Task: estimate the TPSS result for ordered InTe₀.₅Se₀.₅ [P4/mmm, no. 123].
Answer: average volume per atom 26.1 Å³/atom

Task: estimate the HSE06+D3(BJ) result for a two-dimensional structure of As₂Se₃ (uniaxial ε = -2.4% along the shortest lattice translation).
Answer: calculated energy gap 1.42 eV

Task: estimate the PET-OMAD-S (machine-learned potential) result for hexagonal diamond Si [P6₃/mmc, no. 194].
Answer: average volume per atom 20.0 Å³/atom
In the lab, Si (Fd-3m) shows a volume of 20.02 Å³/atom (298 K, diffraction).

Q: What does HSE06 give for In2Ga2SSe3 [P3m1] (-3% uniaxial strain along [11-20]) (remark: doubtful: it includes the strain energy of another functional's geometry)?
A: The strain energy Es is 8.824 meV per atom.

Q: What does PBEsol give for orthorhombic NiGe [Pnma] (+2.25% shear strain between [100] and [010])?
A: The average DOS within approximately ±0.2 eV of the Fermi level is 0.276 states/eV per atom, the strain energy Es is 2.516 meV per atom and the σ_shear is 2.718 GPa.

Q: What does r2SCAN give for ordered Hf₀.₂₅Zr₀.₇₅O₂ [P4̄m2, no. 115] (+0.8% equibiaxial strain in (001))?
A: The average volume per atom is 11.4 Å³/atom.

Task: estimate the GW (G₀W₀@PBE) result for InScN2 [P-4m2] (on the lattice of GaScN2).
Answer: calculated energy gap 2.51 eV

Q: What does WC give for fluorite-type SiO₂ [Fm3̄m, no. 225]?
A: The average volume per atom is 8.0 Å³/atom.
In the lab, SiO2 (P3221) shows a volume of 12.57 Å³/atom (diffraction).

Task: estimate the SevenNet-0 (machine-learned potential) result for Ta5CrC3Si3 [Cm].
Answer: lowest zone-center optical phonon frequency (negative if imaginary) 73.61 1/cm

Q: What does PW91 give for ordered HgAg₂Cl₂.₅Br₀.₅ [P3m1, no. 156] (remark: doubtful: the gap is so narrow that the bands may be crossed or inverted)?
A: The calculated smallest valence-to-conduction band gap at the same k-point is 0.092 eV.

Q: What does PBE+U give for MnNa₃CPO₇ [P2₁/m, no. 11] (+1% uniaxial strain parallel to [001])?
A: The maximum local spin moment is 4.639 μ_B.

Q: What does r2SCAN give for LuKS₂ [R3̄m, no. 166] (+3% biaxial strain parallel to (101̄0), zero out-of-plane strain)?
A: The static dielectric constant κ is 12.2.

Q: What does PBE+D3(BJ) give for AlCl₃ [C2/m, no. 12] (+0.75% equibiaxial strain in (001))?
A: The static dielectric constant κ is 5.7.

Q: What does PBEsol give for Mn₂CaSe₄ [Fd3̄m, no. 227]?
A: The average DOS within approximately ±0.4 eV of the Fermi level is 0.502 states/eV per atom, the spin polarization near the Fermi level is 89.21 % and the maximum local spin moment is 3.812 μ_B.

Task: estimate the HSE06 result for HfZr2S5Se [P3m1].
Answer: calculated smallest valence-to-conduction band gap at the same k-point 1.816 eV

Q: What does PW91 give for Ti₂O₃ [R3̄c, no. 167] (remark: doubtful)?
A: The average DOS within approximately ±0.2 eV of the Fermi level is 0.432 states/eV per atom.